DFT results

Fe3Co2Pt intermetallic in P-3m1, No. 164 | PBEsol | cell volume per atom: 11.9 Å3/atom
HfGeO4 in Cmmm | r2SCAN | cell volume per atom: 10.9 Å3/atom; vs expt.: HfGeO4 (I41/a): volume = 10.34 Å³/atom (diffraction)
Sc3SiSe2 in C2/c, No. 15 | PET-OMat-S (machine-learned potential) | cell volume per atom: 20.6 Å3/atom
SrAg2GeS4 in I222 | PBEsol | cell volume per atom: 21.7 Å3/atom
cesium rubidium iodide Cs3Rb2I5 in C2/m, No. 12 | HSE06 | cell volume per atom: 56.4 Å3/atom
lithium iridium iodide Li2IrI6 in P-31m, No. 162 | r²SCAN+D3(BJ) | cell volume per atom: 31.2 Å3/atom
Cd5SSeTe3 in Cm, No. 8 | PET-OMat-S (machine-learned potential) | cell volume per atom: 32.7 Å3/atom
BeHg4Te5 in Cm | PBEsol | cell volume per atom: 32.1 Å3/atom
Ti2InAl in P4/mmm | HSE06 | cell volume per atom: 17.4 Å3/atom
strontium calcium cobalt nitride SrCaCo4N4 in I422, No. 97 | HSEsol | cell volume per atom: 13.8 Å3/atom
In6GaAs2PSb4 in Cm, No. 8 | PET-MAD-S 1.6+D3(BJ) (machine-learned potential) | cell volume per atom: 30.1 Å3/atom
Ce2GeBr2 in P-3m1, No. 164 | rev-vdW-DF2 | cell volume per atom: 30.8 Å3/atom
Hf2TiRu4Al intermetallic in Pmmm, No. 47 | r2SCAN | cell volume per atom: 15.4 Å3/atom
LiZrAu4 in F-43m | PBEsol | cell volume per atom: 18.7 Å3/atom
Y2Rh2In intermetallic in Immm, No. 71 | SevenNet-l3i5 (machine-learned potential) | cell volume per atom: 21.6 Å3/atom
Ga3AlN2As2 in P1, No. 1 | PET-OMat-S (machine-learned potential) | cell volume per atom: 17.0 Å3/atom